Formula; Symmetry; Case; Functional; Volume [Å³ per atom]; experiment
rhombohedral In2Ga3N5; R3m, #160; (0001) plane strained biaxially by -3.6%; SevenNet-0+D3(BJ) (machine-learned potential); 12; -
trigonal Pb2Zn2SeSTe2; P3m1, #156; -; optB88-vdW+U; 33; -
HgNiF4; P21/c; -; PBE+U; 14; -
orthorhombic HfGe2SiO8; Cmm2, #35; -; PET-OMat-S (machine-learned potential); 10; -
diamond (C); -; at p = 3 GPa; DFT (LDA); 5; C (Fd-3m) at ambient pressure: volume 5.67 Å³/atom (diffraction)
ScCr5Sn2C2; I4/mmm; -; PET-OMat-S (machine-learned potential); 14; -
hexagonal Ag2Bi; P6/mmm, #191; -; DFT-r2SCAN; 22; -
NbWS3Te; P3m1; -3% biaxial strain in the (0001) plane; PBE+D3(BJ); 18; -
L10 CoPd; -; antiferromagnetic order between adjacent (001) planes; DFT-PBE; 13; -
ZnGa2PbO6; P-6m2; -; DFT-r2SCAN; 12; -
tetragonal Fe5Co4Pd; P4/m, #83; -; MACE-MPA-0 (machine-learned potential); 12; -
rhombohedral MgZn5O6; R3, #146; (0001) plane strained biaxially by +1%; MACE-MPA-0 (machine-learned potential); 12; -